Computed values

ordered Ge0.75Si0.25O2 in C2/m by rigid-ion Morse (force field) => average volume per atom 9 Å³/atom
NbCo2 in P63/mmc by PBEsol => average volume per atom 12 Å³/atom [experimental value: NbCo2 (Fd-3m): volume 12.95 Å³/atom (diffraction)]
tungstic oxide in P4/nmm by LDA => average volume per atom 14 Å³/atom [experimental value: volume 13.83 Å³/atom (diffraction)]
CaHfAs2 in R-3m, +1% biaxial strain in the (0001) plane by rev-vdW-DF2 => average volume per atom 23 Å³/atom
TiTaRuCu in F-43m by PBE => average volume per atom 15 Å³/atom
iron(II) chloride in R-3m by LDA => average volume per atom 19 Å³/atom [experimental value: volume 21.91 Å³/atom (diffraction)]
beta-quartz silicon dioxide, +3% biaxial strain in the (0001) plane by non-SCC DFTB (tight binding) => average volume per atom 13 Å³/atom [experimental value: unstrained SiO2 (P6222): volume 13.23 Å³/atom (diffraction)]
CsCl-type caesium auride in Pm-3m, -2.4% uniaxial strain along [001] by PBE => average volume per atom 41 Å³/atom [experimental value: unstrained CsAu (Pm-3m): volume 38.71 Å³/atom (diffraction)]
Ga2NP in P-6m2 by PBE+D3(BJ) => average volume per atom 17 Å³/atom
Ga2AlP3 in P3m1, -2% uniaxial strain along [0001] by PBEsol => average volume per atom 20 Å³/atom
WTaC2 in R-3m by PBEsol => average volume per atom 11 Å³/atom
B27 titanium monosilicide, +3% uniaxial strain along [010] by MACE-MPA-0 (machine-learned potential) => average volume per atom 15 Å³/atom
HfZrTaN3 in P3m1, at 10 GPa by PBE => average volume per atom 11 Å³/atom
Ga2NSb in P3m1 by PBE => average volume per atom 19 Å³/atom
ScVSi2 in Pmma by PBE => average volume per atom 15 Å³/atom
Zr3Ti4N7 in Immm, -3% biaxial strain in the (100) plane by PET-OMat-S (machine-learned potential) => average volume per atom 10 Å³/atom
Ag9In5 in P3m1 by vdW-DF-C09 => average volume per atom 20 Å³/atom
RbKAu2 in Fm-3m, at 2 GPa by optB88-vdW => average volume per atom 29 Å³/atom
GeSi6C7 in R3m by GFN1-xTB (tight binding) => average volume per atom 11 Å³/atom
LaScHf2O7 in Immm, C2 order with 67% unlike pairs by SevenNet-0 (machine-learned potential) (remark: doubtful: the cells may differ in a second way, such as a distortion that only some of them made, so their differences needn't come from the stated change) => average volume per atom 13 Å³/atom
Sr2ZrSnO6 in Amm2 by MACE-MPA-0 (machine-learned potential) => average volume per atom 14 Å³/atom
rhombohedral lanthanum oxide fluoride by SevenNet-l3i5 (machine-learned potential) => average volume per atom 16 Å³/atom [experimental value: volume 15.96 Å³/atom (diffraction)]
ordered NiSi0.25Ge0.75 in Pm by LDA => average volume per atom 12 Å³/atom
CrMoO6 in P4/mmm by PET-MAD-S 1.6 (machine-learned potential) => average volume per atom 13 Å³/atom